Computed values

crystal & symmetry & method & volume [Å³ per atom] & observed \\
\hline
DyCuSn & P63mc & DFT (r2SCAN) & 21.3 & - \\
Mn5B6 & Cmmm & DFT (r2SCAN) & 8.2 & - \\
LaNi2P2 & I4/mmm & DFT (r2SCAN) & 15.4 & volume 15.47 Å³/atom (diffraction) \\
Mo2InN & P63/mmc & DFT (r2SCAN) & 15.1 & - \\
Zn$_{2}$GeO$_{4}$ & Pnma & hybrid DFT (HSE06) & 13.4 & Zn2GeO4 (R-3): volume 13.41 Å³/atom (diffraction) \\
In$_{3}$CuSe$_{5}$ & P1 & DFT (r2SCAN) & 27.4 & - \\
full-Heusler GaNbNi$_{2}$ & - & DFT (r2SCAN) & 13.1 & - \\
Sn$_{3}$S$_{2}$Cl$_{2}$ & C2/m & optB86b-vdW & 27.0 & - \\
Cr$_{11}$Mo$_{5}$ & Pm & DFT (LDA) & 12.3 & - \\
TiRb$_{2}$O$_{3}$ & Cmce & hybrid DFT (HSE06) & 20.3 & - \\
PaRb$_{2}$F$_{7}$ & C2/c & r²SCAN+rVV10 & 16.1 & volume 16.35 Å³/atom (100 K, diffraction) \\
Rb$_{2}$Se$_{5}$ & P2$_{1}$2$_{1}$2$_{1}$ & r²SCAN+rVV10 & 31.3 & volume 32.22 Å³/atom (diffraction) \\
Sr$_{3}$As$_{2}$O$_{8}$ & R$\bar{3}$m & DFT (r2SCAN) & 13.9 & - \\
ZnCdMg$_{2}$O$_{4}$ & I$\bar{4}$2m & DFT (r2SCAN) & 12.8 & - \\
Ba2NbO4 & I4/mmm & DFT (PBEsol) & 15.7 & - \\
orthorhombic Sr$_{2}$Si & - & HSEsol & 32.3 & volume 33.35 Å³/atom (diffraction) \\
GeSiTe$_{3}$ & P$\bar{3}$1m & r²SCAN+rVV10 & 29.1 & - \\
FeB$_{2}$O$_{4}$ & P$\bar{1}$ & r²SCAN+U & 8.1 & - \\
α-Li$_{3}$BN$_{2}$ & - & optB86b-vdW & 9.3 & volume 9.45 Å³/atom (diffraction) \\
Ru$_{2}$LaGe$_{2}$ & I4/mmm & r²SCAN+rVV10 & 18.6 & - \\
Zn3Te2Se & Cc & r²SCAN+rVV10 & 26.1 & - \\
SnGa$_{3}$Cu$_{3}$Se$_{8}$ & P$\bar{4}$ & DFT (r2SCAN) & 23.4 & - \\
Zn$_{2}$SiTe$_{4}$ & Pnma & DFT (r2SCAN) & 30.9 & - \\
Ti$_{3}$Mg & P6$_{3}$/mmc & DFT (PBEsol) & 17.4 & - \\
RaMn2O(PO4)2 & C2 & r²SCAN+U & 13.8 & - \\
V$_{2}$C & P$\bar{3}$m1 & DFT (r2SCAN) & 10.8 & V2C (Pbcn): volume 10.99 Å³/atom (diffraction) \\
α-SmB3O6 & - & DFT (r2SCAN) & 9.9 & volume 10.00 Å³/atom (diffraction) \\
NbTl$_{3}$Se$_{4}$ & I$\bar{4}$3m & HSEsol & 29.9 & - \\
SnZnAg$_{2}$Te$_{3}$S & Cm & HSE06+D3 & 28.2 & - \\
Cu2GaAlTe2S2 & C2 & DFT (r2SCAN) & 22.7 & - \\
TaCoTe$_{5}$ & Cmcm & r²SCAN+rVV10 & 26.0 & - \\
MoGaF$_{6}$ & R$\bar{3}$ & r²SCAN+U & 12.7 & - \\